Calculated properties

Cd$_{3}$BeN$_{2}$O in P4/mmm, #123 was studied in SevenNet-0 (machine-learned potential), where its ΔH$_{f}$ equals -0.23 eV atom⁻¹. Sc$_{4}$N$_{2}$O$_{3}$ in C2/m, #12 was studied in DFT (r2SCAN), where its static dielectric constant κ equals 20.9. La2NiN2 in I4/mmm was studied in hybrid DFT (HSE06), where its B$_{0}$ equals 116 GPa. Hf2NbAlC4 in Pmmm was studied in DFT (r2SCAN), where its N(E) within ~0.2 eV of E$_{F}$ equals 0.127 states/eV per atom. VSeCl in C2/m, #12 was studied in HSE06+D3(BJ), where its atomic volume equals 19.0 Å^3/atom. Within rev-vdW-DF2, Zr$_{2}$Mo in P$\bar{3}$m1, #164 is found to have a calculated electronic band gap of 0.00 eV. Sc$_{6}$Ga$_{2}$N in Fm$\bar{3}$m, #225 (biaxially strained by -0.5% in the (001) plane) was studied in hybrid DFT (HSE06), where its N(E) within ~0.2 eV of E$_{F}$ equals 0.770 states/eV per atom. MgCdHg3S5 in R3m (-1.5% biaxial strain in the (10-10) plane) was studied in DFT (PBEsol) (remark: without LO-TO splitting), where its ω$_{max}$(Γ) equals 358 cm⁻¹. Within PET-OMat-S (machine-learned potential), Ni$_{2}$InSn in P4/mmm, #123 is found to have a Debye characteristic temperature from elastic data of 218.7 K. YNiAs in P63mc (on the lattice of YPdAs) was studied in DFT (r2SCAN) (remark: without LO-TO splitting), where its ω$_{max}$(Γ) equals 191 cm⁻¹. LaBiO2Se in P21/m (+1.5% uniaxial strain along [001]) was studied in DFT (PBEsol), where its atomic volume equals 20.8 Å^3/atom. Experimentally, unstrained SiC (3C, F-43m) has an electronic permittivity of 6.38 (298 K). Experimentally, unstrained SiC (6-layer polytype, P63mc) has a size of the birefringence of 0.043 (at 589 nm, Thibault's sodium-light value). Experimentally, unstrained SiC (6H, P63mc) has a refractive index of 2.6894 (at 498 nm). 27R-carborundum (biaxially strained by -1.6% in the (0001) plane) was studied in DFT (r2SCAN), where its lowest optical-branch frequency at the BZ center (negative for an imaginary mode) equals 103.2 cm⁻¹, its relative permittivity ε$_{r}$ (electronic contribution, averaged over directions) equals 6.559, its polarization-averaged long-wavelength refractive index equals 2.561 and its double refraction (n$_{e}$ − n$_{o}$) equals 0.072. Within r2SCAN-L, ScCu$_{5}$ in F$\bar{4}$3m, #216 is found to have a N(E) within ~0.2 eV of E$_{F}$ of 0.609 states/eV per atom. Within DFT (r2SCAN), Cu2Si in P-62m (on the lattice of Pd2Si) is found to have a N(E) within ~0.2 eV of E$_{F}$ of 0.405 states/eV per atom. Within PET-OMat-S (machine-learned potential), Ta3Nb4 in I4/mmm is found to have an atomic volume of 18.3 Å^3/atom. Within DFT (r2SCAN), Pd$_{2}$CuGa in P4/mmm, #123 is found to have a ΔH$_{f}$ of -0.48 eV atom⁻¹.